RbAuS (space group P-6m2) / MS2 / mean atomic volume 26.8 A^3/atom [experimental value: RbAuS (Cmcm): volume = 29.63 Å³/atom (diffraction)]
InGa2AsSb2 (space group I-4m2) / DFT (PBEsol) / G_Hill 27.12 GPa / Young's modulus (Voigt–Reuss–Hill average) 69.36 GPa / elastic tensor component C11 91.32 GPa / elastic tensor component C12 25.91 GPa / elastic tensor component C13 39.38 GPa / elastic tensor component C33 78.72 GPa
PtAg (space group P-3m1) / DFT (PBEsol) / in-plane ρλ product 7.021 10⁻¹⁶ Ω m² / ρλ figure of merit for c-axis transport 15.13 10⁻¹⁶ Ω m²
CuNbGe (space group I4/mmm) / r2SCAN meta-GGA (remark: doubtful) / intraband plasma frequency ωp (isotropic average) 3.091 eV / basal-plane Drude plasma energy ħω_p 3.247 eV / ωp ∥ c 2.753 eV / ρλ figure of merit for c-axis transport 39.29 10⁻¹⁶ Ω m²
TaPd6In (space group P4/mmm) / r2SCAN meta-GGA / mean atomic volume 15.6 A^3/atom
CaAg4P2 (space group Cmmm) / HSE06 hybrid DFT (remark: without LO-TO splitting) / maximum zone-center phonon frequency (no LO-TO splitting) 415 cm⁻¹
Rb2MgO2 (space group Ibam) / HSE06 hybrid DFT / ΔHf -1.64 eV/atom
ordered Ba0.5Sr0.5Si2 (space group F-43m) / HSE06 hybrid DFT / ΔHf -0.19 eV/atom